Simulation summary

Zn3HgS4 (Pm) / Stillinger-Weber (force field) / atomic volume: 21.1 Å³/atom
TiHfN2 (Pmmn), -3% isotropic strain within the (001) plane / GGA-PBE / largest N–ligand distance in the first coordination shell: 2.275 Å / strain component in the direction normal to (001): 2.187 %
Al4SbAs3 (P-43m), +1.5% uniaxial strain parallel to [001] / HSE06 / computed minimum vertical band gap: 1.371 eV
Cs2BrI (P4/mmm) / MACE-MPA-0 (machine-learned potential) / atomic volume: 46.4 Å³/atom
Ga2PSb (P-4m2) / GGA-PBEsol / incompressibility: 65 GPa
Cu5FeF8 (R-3m) / PBE+U / total magnetic moment per atom: 0.00 μB/atom
Sc4InGaN6 (Cm) / vdW-DF-cx / electron band mass: 0.41 m₀
CuPt-ordered In2PAs (R3m), +1.5% biaxial strain in the (10-10) plane / r²SCAN / strain component in the direction normal to (10-10): -1.069 %
NiBr2, sheet / LDA / ionization potential: 5.80 eV
In2Ag2Au3Sb3 (Pm) / SevenNet-l3i5 (machine-learned potential) (remark: doubtful: it relaxed to a cell whose proportions differ from the given one's by over 8%) / min. optical phonon freq. at Γ (imag. as negative): -25.55 cm⁻¹
diamond (C) / r²SCAN / computed minimum vertical band gap: 5.834 eV; vs measured: smallest direct gap 7.3 eV (ultraviolet reflectance with Kramers-Kronig analysis)
RuIr3Si8 (C2/m) / GGA-PBEsol / average distance from the Ir site to its 8 nearest neighbors: 2.460 Å
W2NCl8 (P-1), +2% isotropic strain within the (001) plane / rev-vdW-DF2 (remark: doubtful) / DOS within ~0.4 eV of E_F: 0.426 states/eV per atom
Mo2W2S5Se3, atomically thin sheet, uniaxial strain ε_yy = +3.6%, y in-plane and ⊥ shortest lattice vector / r²SCAN / electron band mass: 0.37 m₀
KLaRu2O6 (I-42m), -1.5% biaxial strain in the (001) plane / MACE-MPA-0 (machine-learned potential) / atomic volume: 12.3 Å³/atom
Bi3SbO7 (P-1) / SevenNet-0+D3(BJ) (machine-learned potential) / formation enthalpy: -1.46 eV per atom